monoclinic Cs2Sb2Te5Zn (No. 11); HSEsol; theoretical least direct gap: 1.21 eV; theoretical band gap with spin-orbit coupling: 0.93 eV; density: 5.44 g/cm³; energy above competing phases: 13 meV/atom
trigonal Hf2PtS5 (No. 164); PET-MAD, harmonic, on a structure that the potential relaxed and DFT didn't; lowest optical phonon at Γ (negative if imaginary) by a learned potential: -7 cm⁻¹; highest phonon at Γ without the LO shift by a learned potential: 327 cm⁻¹; lowest phonon among the waves that double the cell (negative if imaginary) by a learned potential: -6 cm⁻¹; top of the phonon spectrum by a learned potential: 337 cm⁻¹
cubic GaMn2V (No. 225); r2SCAN; largest atomic moment: 3.38 μB; magnetisation: 0.93 T; size of the spin polarisation at Fermi level: 5 % [experiment: ordered moment -1.28 μB (for Mn, 295 K, neutron diffraction at room temperature), saturation moment per atom 0.47 μB (polycrystal, 5 K, magnetometry)]
monoclinic Ba3Bi4RhSc (No. 12); r2SCAN; volume: 34.3 Å³ per atom
orthorhombic GeMn2O4 (No. 62); r2SCAN; net moment: 0.00 μB per atom
tetragonal MnNb2 (No. 139); linear response in r2SCAN; electron-phonon coupling λ in r2SCAN: 0.26
tetragonal Si2W5 (No. 139); r2SCAN; volume: 14.8 Å³ per atom
LiPaUO6 (Pbcn); HSE06; net moment: 0.00 μB per atom